First-principles data

PBEsol predicts that ZnBeSi2P4 (Ama2) has an average volume per atom of 17.7 A^3/atom.
SevenNet-0 (machine-learned potential) predicts that ZrCoSi (Pnma) (+2.4% biaxial strain in the (010) plane) has an average volume per atom of 15.1 A^3/atom.
MACE-MPA-0 (machine-learned potential) gives PdCo3Mn (Imm2) (-3.6% biaxial strain in the (010) plane) an average volume per atom of 12.0 A^3/atom.
PET-OMat-S (machine-learned potential) predicts that WSi2 (Cmcm) has an average volume per atom of 13.9 A^3/atom. Experimentally, WSi2 (I4/mmm) has a volume of 13.48 Å³/atom (diffraction).
r2SCAN predicts that Hg2Au2Ca3Sb4 (P-3m1) has an average volume per atom of 27.2 A^3/atom.
r2SCAN predicts that Tl3KI4 (Cmmm) has an average volume per atom of 44.1 A^3/atom.
r2SCAN gives Hg2Cd2MgS5 (C2/m) an average volume per atom of 20.2 A^3/atom.
r2SCAN+rVV10 predicts that Sn8TeO7 (Cm) has an average volume per atom of 22.5 A^3/atom.
r2SCAN+rVV10 gives Ga2Fe2O5 (P-3m1) (spins alternating (11-20) planes) an average volume per atom of 10.9 A^3/atom.
r2SCAN+D3(BJ) predicts that C2H2N4O12 (P21/c) (-2.4% biaxial strain in the (010) plane) has an average volume per atom of 10.9 A^3/atom. In experiments on unstrained C2H2N4O12 (P21/c), the volume is 11.43 Å³/atom (173 K, diffraction).
SevenNet-0 (machine-learned potential) gives MgAu4Ca5 (P4/mmm) (+2.4% uniaxial strain along [001]) an average volume per atom of 25.9 A^3/atom.
rev-vdW-DF2 gives V2SiGe (Pmmm) an average volume per atom of 13.8 A^3/atom.
LDA predicts that Ge4SSe3 (Pm) (remark: doubtful: it relaxed to a cell whose proportions differ from the given one's by over 8%) has an average volume per atom of 21.6 A^3/atom.
SG4 gives TlNO2 (P3121) (+2.4% biaxial strain in the (0001) plane) an average volume per atom of 16.8 A^3/atom.
r2SCAN gives BiSnAu (P-43m) an average volume per atom of 27.2 A^3/atom.
MACE-MPA-0 (machine-learned potential) predicts that SmO2 (C2/m) has an average volume per atom of 14.1 A^3/atom.